Crystal & Symmetry & Case & Functional & Remark & Volume [Å³ per atom] & lab value \\
\hline
CrLiTe$_2$ & R$\bar{3}$m, No. 166 & - & r2SCAN meta-GGA & - & 29.3 & - \\
Cu3Ga & Pm-3m & - & AM05 & - & 12.0 & - \\
HfTi4N5 & I4/mmm & +1.5% uniaxial strain along [110] & DFT (PBEsol) & - & 9.9 & - \\
Al$_3$Cu$_3$Rh & R3m, No. 160 & - & DFT (PBEsol) & - & 13.2 & - \\
Nb6AlSn & Pm-3 & - & HSE06 hybrid DFT & - & 17.7 & - \\
ordered Sr$_{0.25}$Ca$_{0.75}$Ni & P3m1, No. 156 & - & r²SCAN+rVV10 & - & 25.2 & - \\
FePb$_4$ & P4/mcc, No. 124 & - & WC & - & 26.4 & - \\
Cd$_2$Pt$_6$Si & C2/m, No. 12 & - & r2SCAN meta-GGA & - & 16.9 & - \\
cubic CaNbO$_3$ & - & - & PET-OMat-S (machine-learned potential) & - & 13.3 & - \\
Mg$_3$Pb$_2$S$_4$Se$_2$Zn & P1, No. 1 & -1.5% isotropic strain within the (001) plane & r2SCAN meta-GGA & - & 26.1 & - \\
TaCoIrAl5 & P1 & - & r²SCAN+rVV10 & - & 14.3 & - \\
zinc monosulfide (ZnS) & P3m1, No. 156 & - & Stillinger-Weber (force field) & - & 19.7 & ZnS (4-layer polytype, P63mc): volume = 19.81 Å³/atom (diffraction) \\
C$_3$H$_6$S & P2$_1$/c, No. 14 & - & r²SCAN+D3(BJ) & - & 9.9 & - \\
InPd$_3$ & Fm$\bar{3}$m, No. 225 & - & DFT (PBEsol) & - & 15.7 & - \\
InAl2C & P63/mmc & - & r2SCAN meta-GGA & - & 14.7 & - \\
Ca2TaN3 & C2/m & - & SevenNet-0 (machine-learned potential) & - & 13.1 & - \\
Cd$_3$Hg$_2$O$_6$Zn & C2/c, No. 15 & - & DFT (PBEsol) & - & 14.4 & - \\
ordered Hf$_{0.5}$Zr$_{0.5}$O$_2$ & I4$_1$/a, No. 88 & +0.5% isotropic strain within the (001) plane & DFT (PBEsol) & - & 11.0 & - \\
zinc metasilicate (ZnSiO$_3$) & Ibam, No. 72 & - & DFT (PBEsol) & doubtful: a label or description may not fit the structure that was computed & 14.0 & ZnSiO3 (C2/c): volume = 11.05 Å³/atom (diffraction) \\
CoNiRuV & Pmmm, No. 47 & - & AM05 & - & 11.5 & - \\
Fe$_2$Ta$_3$W & P4/mmm, No. 123 & - & DFT (PBEsol) & - & 14.9 & - \\
Mo$_3$V$_2$ & P4/mmm, No. 123 & - & r2SCAN meta-GGA & - & 14.6 & - \\
CuMoF6 & P-3 & - & CHGNet 0.3.0 (machine-learned potential) & - & 14.3 & - \\
Co2InGe & Fm-3m & - & DFT (PBEsol) & - & 13.3 & - \\
CoCu$_2$Ta & Pmmn, No. 59 & - & r2SCAN meta-GGA & - & 12.6 & - \\
C$_2$H$_6$Zn & P2$_1$/c, No. 14 & at 3 GPa & DFT-LDA & - & 7.4 & - \\
TiMn2Ga & Fm-3m & - & DFT (PBEsol) & doubtful & 12.6 & - \\
HfPdS$_6$Zr & P1, No. 1 & - & SevenNet-l3i5+D3(BJ) (machine-learned potential) & - & 20.2 & - \\
Ti7Mo & P4/mmm & - & SevenNet-0 (machine-learned potential) & doubtful: it relaxed to a cell whose proportions differ from the given one's by over 8% & 16.8 & - \\
Cs$_3$Te$_4$V & I$\bar{4}$3m, No. 217 & - & r²SCAN+D3(BJ)-ATM & - & 46.4 & - \\
Ge$_2$RuZr$_2$ & P4/mbm, No. 127 & ε_[110] = -0.5%, uniaxial & r2SCAN meta-GGA & - & 17.4 & - \\
Cu$_2$IN & P$\bar{6}$m2, No. 187 & - & DFT (PBEsol) & - & 17.8 & - \\